First-principles data

According to PET-OMat-S (machine-learned potential), Mo3Si3C5 in No. 8 has a shear modulus (VRH average) of 101.6 GPa and a polycrystalline Young's modulus (Hill) of 260.6 GPa.

At the Stillinger-Weber (force field) level, CdZn5STe5 in P3m1 shows a shear modulus (VRH average) of 22.45 GPa, a polycrystalline Young's modulus (Hill) of 59.55 GPa, a stiffness matrix element C11 of 87.17 GPa, a stiffness matrix element C12 of 44.23 GPa, a stiffness matrix element C13 of 39.64 GPa and a stiffness matrix element C33 of 93.85 GPa.

At the PET-MAD-S 1.6 (machine-learned potential) level, SiGe in R-3m (on the lattice of SiSn) shows a shear modulus (VRH average) of 36.53 GPa, a polycrystalline Young's modulus (Hill) of 71.90 GPa, a stiffness matrix element C11 of 72.25 GPa, a stiffness matrix element C12 of -0.27 GPa, a stiffness matrix element C13 of -3.07 GPa and a stiffness matrix element C33 of 77.37 GPa.

According to PBE, In4PAs2Sb in No. 121 has a shear modulus (VRH average) of 24.58 GPa, a polycrystalline Young's modulus (Hill) of 62.86 GPa, a stiffness matrix element C11 of 69.38 GPa, a stiffness matrix element C12 of 36.22 GPa, a stiffness matrix element C13 of 36.49 GPa and a stiffness matrix element C33 of 68.63 GPa.

According to SevenNet-l3i5 (machine-learned potential), ZnV2P4O14 in No. 2 has a shear modulus (VRH average) of 27.21 GPa, a polycrystalline Young's modulus (Hill) of 71.03 GPa, a ν (Hill average) of 0.305, a polycrystalline longitudinal elastic wave velocity vl of 5.411 km/s, a vt (polycrystal) of 2.864 km/s and a ΘD (elastic) of 413.1 K.

At the MACE-MPA-0 (machine-learned potential) level, Pd2Ni2GeSi3 in No. 6 shows a shear modulus (VRH average) of 61.56 GPa, a polycrystalline Young's modulus (Hill) of 162.4 GPa, a ν (Hill average) of 0.320, a polycrystalline longitudinal elastic wave velocity vl of 5.636 km/s, a vt (polycrystal) of 2.902 km/s and a ΘD (elastic) of 403.0 K.

According to SevenNet-0 (machine-learned potential), Ru6Ir in No. 164 has a shear modulus (VRH average) of 27.95 GPa, a polycrystalline Young's modulus (Hill) of 81.26 GPa, a stiffness matrix element C11 of 317.7 GPa, a stiffness matrix element C12 of 284.5 GPa, a stiffness matrix element C13 of 269.0 GPa and a stiffness matrix element C33 of 375.2 GPa.

According to MACE-MPA-0 (machine-learned potential), InGa2AlS6 in No. 146 has a shear modulus (VRH average) of 21.01 GPa, a polycrystalline Young's modulus (Hill) of 57.91 GPa, a stiffness matrix element C11 of 129.0 GPa, a stiffness matrix element C12 of 76.27 GPa, a stiffness matrix element C13 of 44.02 GPa and a stiffness matrix element C33 of 128.6 GPa.

According to PBEsol, Ba3NP in No. 221 has a shear modulus (VRH average) of 27.67 GPa, a polycrystalline Young's modulus (Hill) of 68.36 GPa, a stiffness matrix element C11 of 93.91 GPa, a stiffness matrix element C12 of 17.64 GPa, a stiffness matrix element C44 of 22.27 GPa and a ν (Hill average) of 0.235.

At the PET-OMat-S (machine-learned potential) level, L12 YAl3 shows a shear modulus (VRH average) of 55.32 GPa, a polycrystalline Young's modulus (Hill) of 132.1 GPa, a stiffness matrix element C11 of 146.3 GPa, a stiffness matrix element C12 of 34.69 GPa, a stiffness matrix element C44 of 55.02 GPa and a ν (Hill average) of 0.194.

Experiment gives InSb (F-43m) a shear modulus of 24.2 GPa (zincblende, isotropic polycrystal average), a Young's modulus of 61.9 GPa (zincblende, isotropic polycrystal average), a C11 of 69.2 GPa, a C12 of 37.35 GPa (zincblende, 298 K), a C44 of 30.2 GPa (cubic ZnS structure) and a Poisson's ratio of 0.27 (sphalerite). At the PBEsol+D3(BJ) level, InSb-I shows a shear modulus (VRH average) of 20.32 GPa, a polycrystalline Young's modulus (Hill) of 53.36 GPa, a stiffness matrix element C11 of 65.21 GPa, a stiffness matrix element C12 of 38.74 GPa, a stiffness matrix element C44 of 27.08 GPa and a ν (Hill average) of 0.313.

According to MACE-MPA-0 (machine-learned potential), TiAlO3 in R3c has a shear modulus (VRH average) of 81.20 GPa, a polycrystalline Young's modulus (Hill) of 214.2 GPa, a stiffness matrix element C11 of 355.0 GPa, a stiffness matrix element C12 of 187.1 GPa, a stiffness matrix element C13 of 118.8 GPa and a stiffness matrix element C33 of 261.1 GPa.

At the Stillinger-Weber (force field) level, CdHg2S3 in Imm2 shows a shear modulus (VRH average) of 29.33 GPa, a polycrystalline Young's modulus (Hill) of 76.64 GPa, a ν (Hill average) of 0.306, a polycrystalline longitudinal elastic wave velocity vl of 3.947 km/s, a vt (polycrystal) of 2.086 km/s and a ΘD (elastic) of 237.3 K.

According to PET-OMat-S (machine-learned potential), FePdNi2 in Pmm2 has a shear modulus (VRH average) of 80.73 GPa, a polycrystalline Young's modulus (Hill) of 202.4 GPa, a ν (Hill average) of 0.253, a polycrystalline longitudinal elastic wave velocity vl of 5.081 km/s, a vt (polycrystal) of 2.920 km/s and a ΘD (elastic) of 418.7 K.

According to PBEsol+U, half-Heusler ScNiBi has a shear modulus (VRH average) of 58.30 GPa, a polycrystalline Young's modulus (Hill) of 146.9 GPa, a stiffness matrix element C11 of 190.5 GPa, a stiffness matrix element C12 of 57.90 GPa, a stiffness matrix element C44 of 53.51 GPa and a ν (Hill average) of 0.260.

At the SevenNet-l3i5 (machine-learned potential) level, CSi2O6 in No. 5 shows a shear modulus (VRH average) of 60.57 GPa and a polycrystalline Young's modulus (Hill) of 142.1 GPa.

According to PBEsol, AlBNAs in R3m has a shear modulus (VRH average) of 103.2 GPa, a polycrystalline Young's modulus (Hill) of 252.8 GPa, a stiffness matrix element C11 of 338.0 GPa, a stiffness matrix element C12 of 72.77 GPa and a stiffness matrix element C13 of 51.36 GPa.

According to PBEsol, CdZnTe2 in No. 115 has a shear modulus (VRH average) of 18.52 GPa, a polycrystalline Young's modulus (Hill) of 49.01 GPa, a stiffness matrix element C11 of 74.93 GPa, a stiffness matrix element C12 of 24.41 GPa and a stiffness matrix element C13 of 38.63 GPa.

Measurements on Sn (Fd-3m) find a C11 of 69 GPa (semiconducting form), a C12 of 33 GPa (inelastic neutron scattering data) and a C44 of 36.2 GPa (gray tin). Measurements on Sn (I41/amd) find a Poisson's ratio of 0.342. Measurements on Sn (β (tetragonal), I41/amd) find a shear modulus of 20.6 GPa. Measurements on Sn (β, I41/amd) find a Young's modulus of 49.9 GPa (293 K). At the r2SCAN level, diamond cubic Sn shows a shear modulus (VRH average) of 25.31 GPa, a polycrystalline Young's modulus (Hill) of 63.61 GPa, a stiffness matrix element C11 of 67.45 GPa, a stiffness matrix element C12 of 31.57 GPa, a stiffness matrix element C44 of 31.88 GPa and a ν (Hill average) of 0.257.

At the PET-OMAD-S (machine-learned potential) level, InScAl2N4 in No. 8 shows a shear modulus (VRH average) of 65.76 GPa, a polycrystalline Young's modulus (Hill) of 173.3 GPa, a ν (Hill average) of 0.318, a polycrystalline longitudinal elastic wave velocity vl of 7.446 km/s, a vt (polycrystal) of 3.846 km/s and a ΘD (elastic) of 551.0 K.

According to PET-MAD-S 1.6 (machine-learned potential), SnGe2Si7 in No. 160 has a shear modulus (VRH average) of 45.25 GPa, a polycrystalline Young's modulus (Hill) of 113.4 GPa, a stiffness matrix element C11 of 141.9 GPa, a stiffness matrix element C12 of 46.50 GPa, a stiffness matrix element C13 of 38.14 GPa and a stiffness matrix element C33 of 159.3 GPa.

At the rev-vdW-DF2 level, beta-InSe in P63/mmc shows a shear modulus (VRH average) of 13.31 GPa, a polycrystalline Young's modulus (Hill) of 34.07 GPa, an energy relative to the R3m phase of 1.83 meV/atom and a ν (Hill average) of 0.280.

According to PET-OMAD-S (machine-learned potential), In4GaAlP6 in No. 8 has a shear modulus (VRH average) of 33.94 GPa and a polycrystalline Young's modulus (Hill) of 87.66 GPa.

At the PET-OMat-S (machine-learned potential) level, GaAlBi2 in No. 160 (in the GaAlSb2 lattice) shows a shear modulus (VRH average) of 19.50 GPa, a polycrystalline Young's modulus (Hill) of 52.83 GPa, a stiffness matrix element C11 of 92.91 GPa, a stiffness matrix element C12 of 47.40 GPa, a stiffness matrix element C13 of 41.66 GPa and a stiffness matrix element C33 of 98.02 GPa.